Computed values

GFN1-xTB (tight binding) predicts that rhombohedral bismuth triselenide in R-3m, #166 has a lowest optical phonon frequency at Γ (imaginary shown as negative) of 46.13 1/cm.
r²SCAN+D3(BJ) predicts that trigonal elemental selenium has a lowest optical phonon frequency at Γ (imaginary shown as negative) of 106.5 1/cm.
GGA-PBEsol predicts that ceria (cerium(IV) oxide) (under biaxial strain of -2% in the (111) plane) has a lowest optical phonon frequency at Γ (imaginary shown as negative) of 281.4 1/cm, a mean clamped-ion dielectric constant of 7.712, a static refractive index n(0) averaged over directions of 2.777 and an extraordinary minus ordinary refractive index of -0.088. As measured, unstrained CeO2 (Fm-3m) has an electronic permittivity of 5.31 (single crystal, transmissivity and reflectivity). As measured, unstrained CeO2 (cubic, Fm-3m) has a refractive index of 2.2 (at 5000 nm).
GGA-PBEsol gives a two-dimensional (2D) nanosheet of InSbSe3 a lowest optical phonon frequency at Γ (imaginary shown as negative) of 33.27 1/cm.
PET-MAD-S 1.6 (machine-learned potential) gives Ba3CdF8 in Pm-3m, #221 a lowest optical phonon frequency at Γ (imaginary shown as negative) of -77.13 1/cm.
PET-OMAD-S+D3(BJ) (machine-learned potential) predicts that MgZn2S3 in P3m1, #156 (under biaxial strain of +1% in the (0001) plane) has a lowest optical phonon frequency at Γ (imaginary shown as negative) of 57.55 1/cm.
GGA-PBEsol predicts that GaAlSb2 in P-4m2 has a lowest optical phonon frequency at Γ (imaginary shown as negative) of 55.74 1/cm.
PET-OMat-S (machine-learned potential) gives BaHfV2O7 in Imma, #74 a lowest optical phonon frequency at Γ (imaginary shown as negative) of -244.8 1/cm.